| formula | symmetry | system | theory | volume [Å³/atom] | measured |
|---|---|---|---|---|---|
| WMoCSi | P3m1 | - | PET-MAD-S 1.6 (machine-learned potential) | 12.5 | - |
| wurtzite SZn | - | +0.8% biaxial strain parallel to (0001) | GGA-PBE | 20.5 | unstrained SZn (P63mc): volume 19.81 Å³/atom (diffraction) |
| antifluorite Rb2S | Fm-3m | at 8 GPa | revPBE+D3(BJ) | 30.1 | Rb2S (Fm-3m) at ambient pressure: volume 37.31 Å³/atom (diffraction) |
| CoTa₂ | I4/mcm, tetragonal | - | r2SCAN meta-GGA | 15.3 | volume 15.49 Å³/atom (diffraction) |
| purple plague (Al₂Au) | Fm-3m, cubic | +2% biaxial strain parallel to (001) | AM05 | 18.4 | unstrained Al2Au (Fm-3m): volume 18.00 Å³/atom (diffraction) |
| C₂Nb | P6/mmm, hexagonal | - | GGA-PBE | 9.0 | - |
| breithauptite (NiSb) | P63/mmc | at 5 GPa | WC | 16.4 | NiSb (P63/mmc) at ambient pressure: volume 17.28 Å³/atom (diffraction) |
| B1 LaSb | - | -1% biaxial strain parallel to (001) | GGA-PBEsol | 33.0 | unstrained LaSb (Fm-3m): volume 33.93 Å³/atom (diffraction) |
| Ti2CIn | P63/mmc | - | PET-OMat-S (machine-learned potential) | 15.2 | - |
| fluorite-type CoSi2 | Fm-3m | -1% uniaxial strain along [001] | optB88-vdW | 12.9 | unstrained CoSi2 (Fm-3m): volume 12.87 Å³/atom (diffraction) |
| B₂PSb | P-4m2, tetragonal | at 6 GPa | PET-OMat-S (machine-learned potential) | 14.1 | - |
| Na | Im-3m | at 6 GPa | DFT-LDA | 23.5 | Na (Im-3m) at ambient pressure: volume 37.98 Å³/atom (78 K, diffraction) |